Sb2SeTe2, freestanding sheet, +1.5% biaxial strain in its plane / PBE+D3 (remark: doubtful) / E_vac − E_VBM 5.60 eV
Ga7AlP8 (space group P3m1), -3% biaxial strain in the (0001) plane / GGA-PBEsol / average electron effective mass 0.31 m_0
SnGeSi2O8 (space group P3), at 2 GPa / r²SCAN / theoretical direct band gap 3.784 eV
silicon(IV) oxide (SiO2) (space group I-42d) / PET-OMat-S+D3(BJ) (machine-learned potential) / cell volume per atom 14.7 Å³/atom [measured: SiO2 (P3221): volume = 12.56 Å³/atom (diffraction)]
LiPdIn2 (space group Fm-3m) / PET-MAD-S 1.6 (machine-learned potential) / cell volume per atom 17.6 Å³/atom
SnZnS2 (space group P-6m2), at 1.5 GPa / HSE06@PBE / theoretical band gap E_g 0.75 eV
AgY2Ge2 (space group P4/mbm) / GGA-PBEsol / N(E) within ~0.2 eV of E_F 0.499 states/eV per atom
vacancy-ordered double perovskite rubidium hexachlorohafnate / GGA-PBE (remark: without LO-TO splitting) / highest Γ-point phonon frequency 321 cm^-1
β-Sn3N4 (space group P63/m) / MACE-MPA-0 (machine-learned potential) / C44 27.90 GPa
hexagonal YFO (space group P6_3/mmc) / LDA (remark: not the ground state) / net magnetization 0.60 Bohr magnetons per atom
skippenite (Bi2Se2Te) / rVV10 / arithmetic mean of the Voigt and Reuss shear moduli 21.07 GPa / Young's modulus (Voigt–Reuss–Hill average) 53.24 GPa / C11 75.60 GPa / C12 23.67 GPa / C13 25.73 GPa
Mg3ZnO4 (space group P3m1) / GGA-PBEsol / orientationally averaged effective hole mass (harmonic average) 1.008 m_0